Hf2TaS5Te [#8]; r²SCAN+D3(BJ); N(E) within ~0.2 eV of EF: 0.315 states/eV per atom
Co3Cu3C2 [#155]; PBEsol; N(E) within ~0.2 eV of EF: 0.753 states/eV per atom; spin polarization P close to the Fermi level: -35.78 %; maximum spin magnetic moment on a single atom: 0.351 μ_B
Ru4Mo3 [#139]; r²SCAN-L; N(E) within ~0.2 eV of EF: 1.276 states/eV per atom
Ba2MnTeO6 [P4/mmm]; BEEF-vdW; N(E) within ~0.2 eV of EF: 0.104 states/eV per atom; spin polarization P close to the Fermi level: 32.82 %; maximum spin magnetic moment on a single atom: 3.730 μ_B; vs expt.: Ba2MnTeO6 (Fm-3m): ordered moment = 4.34 μB (for Mn, 2.1 K, neutron powder diffraction)
V3Al [#194]; HSE06 (remark: doubtful: the average over energy may be far from the value at the Fermi level itself, and can even change the other way); N(E) within ~0.2 eV of EF: 0.657 states/eV per atom
CeN [#225]; PBEsol+D3(BJ)+SOC; N(E) within ~0.2 eV of EF: 1.582 states/eV per atom; mean Fermi velocity ⟨vF⟩: 1.804 10⁵ m/s
Fe2Co3In [#12]; r2SCAN; N(E) within ~0.2 eV of EF: 0.505 states/eV per atom; spin polarization P close to the Fermi level: -47.11 %; maximum spin magnetic moment on a single atom: 2.839 μ_B
MoCo4Al5 [P4/mmm]; WC; N(E) within ~0.2 eV of EF: 0.654 states/eV per atom
MnPt5Zn4 [#123]; r²SCAN+rVV10; N(E) within ~0.2 eV of EF: 0.225 states/eV per atom; spin polarization P close to the Fermi level: -2.68 %; maximum spin magnetic moment on a single atom: 4.143 μ_B; atomic orbital magnetic moment (most magnetic element): 0.033 μ_B
Nb2V2B3 [#12], using the Nb2V2C3 cell parameters; LDA; N(E) within ~0.2 eV of EF: 0.407 states/eV per atom
FeNiTi2O6 [R3]; PBEsol; N(E) within ~0.2 eV of EF: 0.668 states/eV per atom; spin polarization P close to the Fermi level: -100 %; maximum spin magnetic moment on a single atom: 3.650 μ_B
Y2CoNi [#123]; LDA; N(E) within ~0.2 eV of EF: 0.685 states/eV per atom; mean Fermi velocity ⟨vF⟩: 3.835 10⁵ m/s; maximum spin magnetic moment on a single atom: 0.000 μ_B
CuS [#186]; r2SCAN; N(E) within ~0.2 eV of EF: 0.763 states/eV per atom; mean Fermi velocity ⟨vF⟩: 4.371 10⁵ m/s; energy relative to the C2/m phase: -62.92 meV atom⁻¹
Mo2RhCo [#123]; vdW-DF-cx; N(E) within ~0.2 eV of EF: 0.574 states/eV per atom; mean Fermi velocity ⟨vF⟩: 5.807 10⁵ m/s
Ge3Bi4 [P-43m], at 2 GPa; SCAN; N(E) within ~0.2 eV of EF: 0.167 states/eV per atom
Ta5C3As2 [#166]; r²SCAN+SOC; N(E) within ~0.2 eV of EF: 0.372 states/eV per atom
GeSiC3 [#160]; LDA; N(E) within ~0.2 eV of EF: 0.127 states/eV per atom
WTiSiC3 [#156]; MS-PBEl; N(E) within ~0.2 eV of EF: 0.370 states/eV per atom
CsKGa2Pb2 [P4mm]; HSEsol (remark: doubtful: the k-mesh, or the interpolation on it, may be too coarse); N(E) within ~0.2 eV of EF: 0.189 states/eV per atom
ZrAu4 [I4/m], +2% biaxial strain in the (001) plane; MS-B86bl; N(E) within ~0.2 eV of EF: 0.311 states/eV per atom
Ca2Mo2NO5 [#123]; r²SCAN+rVV10; N(E) within ~0.2 eV of EF: 0.228 states/eV per atom
Y2AuAg3 [#99]; LDA; N(E) within ~0.2 eV of EF: 0.392 states/eV per atom
V2S3Se [#156]; rev-vdW-DF2; N(E) within ~0.2 eV of EF: 0.623 states/eV per atom; spin polarization P close to the Fermi level: -33.45 %; maximum spin magnetic moment on a single atom: 0.692 μ_B
MnAu4CuGa2 [#123], using the MnRh4CuGa2 cell parameters; LDA; N(E) within ~0.2 eV of EF: 0.381 states/eV per atom; spin polarization P close to the Fermi level: -19.83 %; maximum spin magnetic moment on a single atom: 2.999 μ_B